{"formula": "AlAsGaSb", "sg": "R3m", "case": "Pb dopant on an Al site (Pb_{Al}), 1 out of 7", "xc": "r2SCAN meta-GGA", "theoretical widest gap in the density of states around E_F [eV]": 0.563, "theoretical energy separation between the highest filled and lowest empty states [eV]": 0.000}
{"formula": "CoNi4Al5", "sg": "P4/m", "case": "(110) surface, 13.7 Å film", "xc": "MACE-MPA-0 (machine-learned potential)", "surface energy per unit area [J/m^2]": 2.2}
{"formula": "CoFeNi2", "sg": "Pmmm", "xc": "MACE-MPA-0 (machine-learned potential)", "G_Hill [GPa]": 101.3, "Hill-averaged Young's modulus [GPa]": 260.4, "Poisson's ratio (Hill)": 0.286, "polycrystalline longitudinal elastic wave velocity v_l [km/s]": 6.265, "transverse sound velocity v_t of the polycrystalline aggregate [km/s]": 3.432, "Debye temperature from elastic constants [K]": 509.0}
{"formula": "ordered Sc0.8In0.2N(100) slab", "sg": "C2/m", "case": "thickness t = 18.4 Å", "xc": "DFT (PBEsol)", "⟨d_NN⟩ [Å]": 2.146, "z_max − z_min of the slab's atomic positions [Å]": 17.07, "smallest interatomic separation [Å]": 1.997}
{"formula": "MgZn3O4", "sg": "Amm2", "experimental value": "Mg0.25Zn0.75O (alloy, wurtzite, P63mc): band gap 3.8 eV (film, 300 K, optical absorption)", "xc": "HSE06@PBE", "theoretical band gap [eV]": 3.1}
{"formula": "ramsdellite MnO2(001) slab", "sg": "Pnma", "case": "thickness t = 4.6 Å", "xc": "DFT (PBEsol)", "remark": "not the ground state", "surface energy per unit area [J/m^2]": 0.7}
{"formula": "1T-GeI2", "experimental value": "band gap 2.59 eV (optical measurement)", "xc": "DFT-LDA", "theoretical band gap [eV]": 1.7}
{"formula": "K4O4Pb", "sg": "P-1", "xc": "WC", "remark": "doubtful: it includes the strain energy of another functional's geometry", "formation energy [eV/atom]": -1.3}